Computed values

r2SCAN predicts that sodium selenate (space group Fddd, orthorhombic) has a V/N of 13.8 A^3/atom. In the lab, Na2SeO4 (Fddd) shows a volume of 13.94 Å³/atom (diffraction). r2SCAN+rVV10 gives AuScCl4 (space group C2/c, monoclinic) a V/N of 26.4 A^3/atom. r2SCAN+rVV10 gives CaMgCd4Sb4 (space group P-3m1, trigonal) a V/N of 27.4 A^3/atom. r2SCAN predicts that Sr2HgO2Cl2 (space group C2/m, monoclinic) has a V/N of 22.1 A^3/atom. r2SCAN gives La3V2N6 (space group I4/mmm, tetragonal) a V/N of 13.8 A^3/atom. In experiments on it, the volume is 14.01 Å³/atom (diffraction). r2SCAN+rVV10 predicts that mercury(II) bromide iodide (space group Pmmn, orthorhombic) has a V/N of 36.2 A^3/atom. r2SCAN gives cadmium metagermanate ilmenite (space group R-3, rhombohedral) a V/N of 11.3 A^3/atom. In experiments on CdGeO3 (C2/c), the volume is 13.41 Å³/atom (diffraction). PBEsol gives LaSnTaO6 (space group P321, trigonal) a V/N of 13.5 A^3/atom. r2SCAN predicts that CsPb2Ta3O10 (space group P4/mmm, tetragonal) has a V/N of 15.1 A^3/atom. r2SCAN gives copper(I) chloride (space group P-3m1, trigonal) a V/N of 19.7 A^3/atom. As measured, CuCl (P63mc) has a volume of 21.25 Å³/atom (diffraction). r2SCAN gives VMo2Re (space group F-43m, cubic) a V/N of 14.8 A^3/atom. optB86b-vdW gives silver tetrachloroaurate (space group C2/c, monoclinic) a V/N of 24.9 A^3/atom. Experimentally, it has a volume of 24.88 Å³/atom (diffraction). r2SCAN predicts that Th2O2SeS (space group P4/nmm) has a V/N of 18.5 A^3/atom. r2SCAN gives Rb2PtH6 (space group Fm-3m, cubic) a V/N of 17.1 A^3/atom. r2SCAN+rVV10 gives RbCa4P3 (space group R-3m) a V/N of 31.0 A^3/atom. r2SCAN gives TiBeB4 (space group P6/mmm, hexagonal) a V/N of 8.0 A^3/atom.